Simulation summary

DFT (PBEsol) run on BeMgCd2TeSe3 (space group Cm) (remark: doubtful) finished: average high-frequency dielectric constant = 6.938, direction-averaged n(0) = 2.634
GFN1-xTB (tight binding) run on Al5 As5 Ga1 P1 (space group P3m1, No. 156), +1.2% biaxial strain in the (0001) plane finished: elastic strain energy = 2.727 meV/atom, half-trace of the in-plane stress tensor (compression negative) = 1.624 GPa
HSE06 hybrid DFT run on Ba4Zr3PbO12 (space group Im-3m), -0.8% uniaxial strain along [111] finished: calculated E_g = 4.0 eV
BLYP+D3 run on Cl (space group Cmce, No. 64) finished: volume per atom = 28 Å³/atom [observed: volume 28.86 Å³/atom (113 K, diffraction)]
HSE06 hybrid DFT run on ordered Ge0.125Si0.875 (space group Cm, No. 8) finished: calculated E_g = 1.1 eV
optB88-vdW run on Cd1 Hg2 Mn1 S4 (space group Cm, No. 8) (remark: not the ground state) finished: total magnetic moment per atom = 0.6 μB/atom
PET-OMAD-S (machine-learned potential) run on B1 S3 Sc1 (space group C2/m, No. 12) finished: polycrystalline shear modulus in the Voigt-Reuss-Hill approximation = 47.77 GPa, Young's modulus (Voigt–Reuss–Hill average) = 120.2 GPa, isotropic Poisson ratio (VRH) = 0.259, longitudinal sound velocity v_l (polycrystalline) = 6.807 km/s, polycrystalline transverse sound velocity = 3.884 km/s, Debye temperature (elastic) = 510.7 K
GAM run on WTa3 (space group Cmmm) finished: calculated E_g = 0.0 eV
HSE06 hybrid DFT run on L12 Pt3Pb (space group Pm-3m, No. 221) finished: calculated E_g = 0.0 eV
HLE16 run on F6 K2 Mn1 V1 (space group Fm-3m, No. 225) finished: total magnetic moment per atom = 0.2 μB/atom
DFT (PBEsol) run on Ce2 N2 Se1 (space group P-3m1, No. 164), -1% biaxial strain in the (0001) plane finished: lowest zone-center optical phonon frequency (negative if imaginary) = 121.8 cm-1
r2SCAN meta-GGA run on Al5 Mo1 Nb1 Rh1 (space group Pmm2, No. 25) finished: electronic DOS in a window of about ±0.2 eV centered on the Fermi energy = 0.524 states/eV per atom
HSE06 hybrid DFT run on K2Li4LaAcAs4 (space group C2/m) finished: formation energy from the elements = -1.0 eV atom⁻¹
r2SCAN meta-GGA run on Co3 Fe2 Mn1 (space group P4/mmm, No. 123), +1.2% biaxial strain in the (110) plane finished: lowest zone-center optical phonon frequency (negative if imaginary) = 148.9 cm-1
DFT (PBEsol) run on Ni3 Rh2 (space group I4/mmm, No. 139) finished: volume per atom = 12 Å³/atom
SevenNet-0+D3(BJ) (machine-learned potential) run on Ga1 Ge1 Sb1 Se1 (space group P3m1, No. 156) finished: polycrystalline shear modulus in the Voigt-Reuss-Hill approximation = 14.23 GPa, Young's modulus (Voigt–Reuss–Hill average) = 38.67 GPa, C11 = 64.53 GPa, C12 = 33.05 GPa, C13 = 33.44 GPa, C33 = 85.94 GPa